First-principles data

Calculations on MgZnO₂ in Cmmm, orthorhombic with DD-r²SCANH with spin-orbit coupling yield a calculated band gap Eg of 5.33 eV. Experimentally, MgZnO2 (alloy, P63mc) has a band gap of 4.5 eV (film).
Calculations on KVF₆ in R3̄, rhombohedral with HSE06 yield a calculated band gap Eg of 5.01 eV.
Calculations on CrTi₂O₆ in I4₁/amd, tetragonal with r2SCAN yield a calculated band gap Eg of 0.00 eV.
Calculations on Mg2Al2Te2SeS2 in P-3m1 with HSE06 yield a calculated band gap Eg of 2.68 eV.
With r2SCAN, we obtain for Nb4CoAl7 in P-3m1 a calculated band gap Eg of 0.00 eV.
Calculations on MnP₄O₁₁ in Cmme, orthorhombic with r²SCAN+U+rVV10 yield a calculated band gap Eg of 3.60 eV.
Calculations on Be2BPN4 in I-42m with r2SCAN yield a calculated band gap Eg of 4.03 eV.
Calculations on Ca₂AgIO₆ in Pnnm, orthorhombic with HSE06 yield a calculated band gap Eg of 3.31 eV.